DFT results

Within DFT-PBEsol, Ca$_2$AuGa (Fm$\bar{3}$m) is found to have a min. optical phonon freq. at Γ (imag. as negative) of 67.50 cm⁻¹, an electron-phonon interaction constant lambda of 0.433 and a mean free path of electrons at 300 K of 7.484 nm.

NbVAu$_2$ (P4/mmm) (-1.5% biaxial strain in the (110) plane) was studied in HSE03, where its calculated VBM–CBM gap equals 0.00 eV.

Y$_3$Zn$_2$Al (P4/mmm) was studied in SevenNet-0 (machine-learned potential), where its G$_H$ equals 20.17 GPa, its isotropic Young's modulus in the Voigt–Reuss–Hill (VRH) scheme equals 54.52 GPa, its second-order elastic constant C$_{11}$ equals 80.89 GPa, its second-order elastic constant C$_{12}$ equals 49.95 GPa, its second-order elastic constant C$_{13}$ equals 51.33 GPa and its second-order elastic constant C$_{33}$ equals 84.77 GPa.

Within DFT-HSE06, ordered Zn$_{0.5}$Hg$_{0.5}$S (Pmn2$_1$) is found to have a directionally averaged hole effective mass (harmonic mean) of 0.334 m0 and a mixing enthalpy with respect to P42/mnm ZnS and P42/mnm HgS of 30.91 meV per atom.

Within DFT-r2SCAN, ordered CdS$_{0.75}$Se$_{0.25}$ (R3m) is found to have an atomic volume of 26.2 Å³/atom.

2H-SiC (P6$_3$mc) (+2.4% uniaxial strain along [1-100]) was studied in SevenNet-l3i5 (machine-learned potential), where its atomic volume equals 10.6 Å³/atom. Experimentally, unstrained SiC (P63mc) has a volume of 10.34 Å³/atom (diffraction).

Within DFT-r2SCAN, Pb3Sn3S2Se4 (P-3m1) (+1.5% uniaxial strain along [1-100]) is found to have a min. optical phonon freq. at Γ (imag. as negative) of -53.52 cm⁻¹.

ordered Mg$_{0.5}$Zn$_{0.5}$Ag (Fm$\bar{3}$m) was studied in DFT (LDA), where its DOS within ~0.2 eV of E$_F$ equals 0.250 states/eV per atom, its Fermi velocity averaged over the Fermi surface equals 13.67 10⁵ m/s, its G$_H$ equals 29.85 GPa, its isotropic Young's modulus in the Voigt–Reuss–Hill (VRH) scheme equals 81.78 GPa, its second-order elastic constant C$_{11}$ equals 115.9 GPa and its second-order elastic constant C$_{12}$ equals 99.32 GPa.

Within DFT-r2SCAN, InGa4P5 (R3m) is found to have a calculated density of 4.274 g cm⁻³, a mean NN distance of 2.373 Å, a lattice parameter a of 3.916 Å, a cell parameter along the c axis of 48.15 Å and a mean distance d$_{avg}$ of the 4 nearest atoms from the P site of 2.403 Å.

ZrTiSe$_3$Te (P3m1) was studied in rVV10, where its incompressibility equals 34 GPa.

Within Stillinger-Weber (force field), ordered Cd$_{0.2}$Zn$_{0.8}$S (R3m) is found to have a G$_H$ of 29.32 GPa, an isotropic Young's modulus in the Voigt–Reuss–Hill (VRH) scheme of 78.33 GPa, a second-order elastic constant C$_{11}$ of 121.7 GPa, a second-order elastic constant C$_{12}$ of 56.47 GPa, a second-order elastic constant C$_{13}$ of 58.33 GPa and a second-order elastic constant C$_{33}$ of 126.7 GPa.

AuIrO2 (P63/mmc) (on the lattice of AuAlO2) was studied in LDA+U (remark: without LO-TO splitting), where its ω$_{max}$(Γ) equals 809 cm⁻¹.

Ge3Si3C2 (Pmm2) (at 6 GPa) was studied in DFT (LDA), where its atomic volume equals 14.8 Å³/atom.

NiCo4Pd (P2/m) was studied in PET-OMat-S (machine-learned potential), where its enthalpy of formation equals 0.04 eV/atom.

AgInTe2 (I-42d) (+1.5% uniaxial strain along [110]) was studied in DFT-HSE06, where its min. optical phonon freq. at Γ (imag. as negative) equals 32.18 cm⁻¹.

Y3InO (Pm-3m) was studied in DFT-HSE06, where its DOS within ~0.2 eV of E$_F$ equals 0.491 states/eV per atom.

Within MACE-MPA-0 (machine-learned potential), monoclinic Au₂AgCoIn₂ (C2, monoclinic) (remark: not the ground state) is found to have an enthalpy of formation of 0.08 eV/atom.

Within SCAN, Fe3Ga (Immm) (+1% uniaxial strain along [010]) is found to have a total magnetic moment per atom of 1.91 μB/atom.

RbAgTe (P-6m2) was studied in r2SCANh, where its calculated VBM–CBM gap equals 1.27 eV.

Within MACE-MPA-0 (machine-learned potential), Cd$_2$La$_2$CuAgP$_4$ (Cm) (on the lattice of Mg2La2CuAgP4) is found to have a min. optical phonon freq. at Γ (imag. as negative) of 66.08 cm⁻¹.

In3Ge (I4/mmm) (on the lattice of In3Sn) was studied in DFT (LDA) (remark: doubtful), where its DOS within ~0.2 eV of E$_F$ equals 0.460 states/eV per atom.

Within DFT-HSE06, Fr$_2$NbSeI$_5$ (I4mm) is found to have a calculated density of 5.067 g cm⁻³, a mean NN distance of 3.016 Å, a lattice parameter a of 8.279 Å, a cell parameter along the c axis of 11.98 Å and a mean first-shell distance at the I site of 2.853 Å.

ordered Si$_{0.75}$Ge$_{0.25}$O$_2$ (Pmmm) was studied in r2SCAN+D3(BJ), where its static dielectric constant equals 11.2.

Within DFT-HSE06, ZnCd$_4$SSe$_4$ (Imm2) (+1.5% shear strain between [100] and [010]) is found to have a calculated smallest valence-to-conduction band gap at the same k-point of 1.615 eV, an energy relative to the unstrained structure of 0.216 meV per atom and a shear stress component of 0.171 GPa.

Ba$_2$AlTaO$_6$ (Fm$\bar{3}$m) (at 4 GPa) was studied in DFT (LDA), where its atomic volume equals 11.9 Å³/atom.

Pb2Hg4STe5 (P3m1) was studied in DFT-PBEsol, where its enthalpy of formation equals -0.11 eV/atom.

Within PET-OMat-S (machine-learned potential), AgAlIn$_2$ (Amm2) is found to have a G$_H$ of 12.81 GPa, an isotropic Young's modulus in the Voigt–Reuss–Hill (VRH) scheme of 35.20 GPa, a Hill-averaged Poisson ratio of 0.374, a longitudinal wave speed c$_L$ in a polycrystal of 3.098 km s⁻¹, a transverse wave speed c$_T$ in a polycrystalline solid of 1.388 km s⁻¹ and a θ$_D$ from the mean sound velocity of 164.5 K.

Within rSCAN, Ti2VC2Si (P63mc) is found to have a DOS within ~0.4 eV of E$_F$ of 0.389 states/eV per atom.

Na$_2$CuAsS$_4$ (I$\bar{4}$2m) was studied in HISS, where its conduction-band effective mass equals 0.58 m0.

GaBAsSb (Cc) was studied in DFT (LDA), where its atomic volume equals 19.5 Å³/atom.

K$_2$CdSnS$_4$ (I$\bar{4}$2m) (+1.5% biaxial strain in the (110) plane, other dimensions held) was studied in DFT-PBEsol, where its energy relative to the unstrained structure equals 2.406 meV per atom and its mean biaxial stress (tension positive) equals 1.001 GPa.

Within SevenNet-l3i5 (machine-learned potential), BaAg$_2$Cl$_8$ (I422) is found to have an enthalpy of formation of -0.85 eV/atom.